Computed values

Compound, Symmetry, System, measured, Functional, Remark, Result
GaSbSe, Cm, at 4 GPa, -, rev-vdW-DF2, -, calculated smallest direct gap 1.256 eV
Bi2O2Se (bismuth oxyselenide), I4/mmm, "+1.5% uniaxial strain along [100], other dimensions held", "unstrained Bi2O2Se (I4/mmm): hole mass = 0.3 m_e (single crystal, transverse, ARPES)", HSE, -, "calculated smallest direct gap 1.969 eV; hole mass (harmonic mean over directions) 0.459 m_e; energy relative to the unstrained cell 2.148 meV/atom; uniaxial stress, positive in tension 2.490 GPa"
ZnPb3SeTe3, P3m1, -, -, HSE, -, calculated smallest direct gap 1.652 eV; median energy of the optical transitions 4.223 eV
magnesium lead tin sulfide MgPb3Sn2S6, P3m1, -0.5% biaxial strain in the (0001) plane, -, r²SCAN, doubtful: the gap is so narrow that the bands may be crossed or inverted, calculated smallest direct gap 0.387 eV
ordered Zn0.75Hg0.25S0.75Te0.125Se0.125, Imm2, -1.6% biaxial strain in the (001) plane, -, HSE, -, "calculated smallest direct gap 1.593 eV; hole mass (harmonic mean over directions) 0.326 m_e; energy relative to the unstrained cell 2.909 meV/atom; mean in-plane stress, positive in tension -1.236 GPa"
BaCs2Ge2Te4, C2/m, -, -, HSE, -, calculated smallest direct gap 1.182 eV
ordered In0.6Sc0.4N, C2/m, -, -, GGA-PBEsol, -, calculated smallest direct gap 1.762 eV
MgSi2O5, Cmcm, on the lattice of MgTi2O5, -, HSE, -, calculated smallest direct gap 4.789 eV
Cd4HgS2Te3, Cm, -, -, GGA-PBEsol, doubtful: the gap is so narrow that the bands may be crossed or inverted, calculated smallest direct gap 0.145 eV
IrLiSi2O6, R3, -, -, GW (G0W0 from HSE06), -, calculated smallest direct gap 5.666 eV
calcium magnesium lead phosphide CaMgPb2P4, I-4, -, -, r²SCAN, -, calculated smallest direct gap 0.768 eV
magnesium beryllium selenide MgBe3Se4, P-43m, -, -, WC, -, calculated smallest direct gap 2.616 eV
ordered NaBr0.5I0.5, Imma, -, -, MS0, -, calculated smallest direct gap 4.496 eV
C6H4BCl3N2Se, C2/m, -, -, LDA, -, calculated smallest direct gap 1.683 eV
alpha-cristobalite SiO2, P41212, -, "SiO2 (P42/mnm): optical gap = 8.75 eV (single crystal, 290 K, optical absorption threshold)", r2SCANh, -, calculated smallest direct gap 7.117 eV
double perovskite TaLa2NaO6, -, +4.5% shear strain between [010] and [001], -, TASK, -, calculated smallest direct gap 5.285 eV
barium strontium magnesium sulfide Ba2SrMgS4, P2/m, -, -, GLLB-SC, -, calculated smallest direct gap 4.287 eV
Sc6SeTe8, P3m1, +1% biaxial strain in the (0001) plane, -, rev-vdW-DF2, -, calculated smallest direct gap 0.908 eV
double perovskite TaLa2LiO6, -, at 12 GPa, -, revPBE0, "doubtful: the step to a band edge, which was taken from another method's bands, may not hold here", calculated smallest direct gap 6.494 eV
ordered Cd0.25Hg0.5Zn0.25Te, I-4, "+1.6% biaxial strain in the (001) plane, other dimensions held", -, CAM-B3LYP, -, calculated smallest direct gap 2.784 eV
potassium tantalum nitride KTaN2, Fd-3m, -, "KTaN2 (Pbca): band gap = 2.5 eV (powder, diffuse reflectance)", HSE, -, calculated smallest direct gap 2.377 eV
BeO (beryllium monoxide), P4_2/mnm, "-3% uniaxial strain along [100], other dimensions held", "unstrained BeO (wurtzite, P63mc): band gap = 10.6 eV", HSE, -, "calculated smallest direct gap 9.446 eV; hole mass (harmonic mean over directions) 2.244 m_e; energy relative to the unstrained cell 7.482 meV/atom; uniaxial stress, positive in tension -10.82 GPa"
SnTe (stannous telluride), Pnma, -, SnTe (Fm-3m): band gap = 0.2 eV, r2SCAN-L, -, calculated smallest direct gap 0.775 eV
barium cadmium tin oxide Ba2CdSn2O7, I4/mmm, at 10 GPa, -, SCAN, -, calculated smallest direct gap 2.937 eV
In5AlP6, Pm, +0.75% biaxial strain in the (010) plane, -, GGA-PBEsol, -, calculated smallest direct gap 0.772 eV
C12H6N2O2S, P21/c, at 6 GPa, -, rVV10, doubtful: the cell isn't fully relaxed, calculated smallest direct gap 1.839 eV
Zn2ScSbO6, R3, -, -, WC, -, calculated smallest direct gap 2.555 eV
HgZn4SeTe4, Cm, at 3 GPa, -, HSE, -, calculated smallest direct gap 1.556 eV
Ba2KO6Br, R-3, -, -, r2SCAN50, -, calculated smallest direct gap 7.308 eV; median energy of the optical transitions 15.08 eV
C4H10N4Se2, P-1, at 4 GPa, -, CAM-B3LYP, -, calculated smallest direct gap 7.072 eV
C6H15N3O7, P2_1, at 3 GPa, -, TASK, -, calculated smallest direct gap 4.623 eV
Ag3PSe4, Pmn21, -1.5% biaxial strain in the (001) plane, -, HSE, doubtful: this method may have relaxed the cell to another structure than the given one, "calculated smallest direct gap 1.361 eV; energy relative to the unstrained cell 2.359 meV/atom; mean in-plane stress, positive in tension -0.961 GPa"